Formula & Symmetry & Case & experimental value & Theory & Result \\
\hline
PbTi2O5 & No. 59 & fixed CaTi2O5 cell & - & DSH & theoretical direct gap Eg,dir 4.449 eV \\
SrLa2SnO6 & No. 148 & [11-20] axis strained uniaxially by -4.5% & - & hybrid DFT (HSE06) & theoretical direct gap Eg,dir 5.962 eV \\
SrMgO2 & I41/amd & - & - & DD-r²SCANH & theoretical direct gap Eg,dir 6.223 eV \\
NaBeAs & No. 187 & - & - & hybrid DFT (HSE06) & theoretical direct gap Eg,dir 1.973 eV \\
B1 InN & - & [110] axis strained uniaxially by -1.5% & unstrained InN (P63mc): band gap = 0.7 eV (photoluminescence) & hybrid DFT (HSE06) & theoretical direct gap Eg,dir 1.961 eV; strain energy per atom 2.677 meV atom⁻¹; uniaxial stress σ (positive in tension) -4.637 GPa \\
CdSnP2 chalcopyrite & - & +2.25% shear deformation between [001] and [100] & unstrained CdSnP2 (chalcopyrite, I-42d): band gap = 1.17 eV (298 K, direct) & DFT (LDA) & theoretical direct gap Eg,dir 0.145 eV \\
cubic CdF2 & - & -2.25% axial strain along [111] at fixed cross-section & unstrained CdF2 (Fm-3m): smallest direct gap = 8.4 eV & GW (G0W0 from HSE06) & theoretical direct gap Eg,dir 7.244 eV \\
PbZn3SeTe3 & No. 25 & fixed PbCd3SeTe3 cell & - & hybrid DFT (HSE06) & theoretical direct gap Eg,dir 2.024 eV \\
wurtzite AlP & - & at 0.5 gigapascals & AlP (cubic, F-43m) at ambient pressure: smallest direct gap = 3.6 eV (4.2 K, at Γ point) & hybrid DFT (HSE06) & theoretical direct gap Eg,dir 3.326 eV \\
ordered YSc0.5In0.5N2 & No. 25 & [001] axis strained uniaxially by -1.2% & - & hybrid DFT (HSE06) & theoretical direct gap Eg,dir 1.831 eV \\
CdZn6S7 & No. 160 & - & - & DFT (PBEsol) & theoretical direct gap Eg,dir 1.570 eV \\
Cs2NaIrCl6 & Fm-3m & +0.8% uniaxial strain along [110] & - & hybrid DFT (HSE06) & theoretical direct gap Eg,dir 3.069 eV \\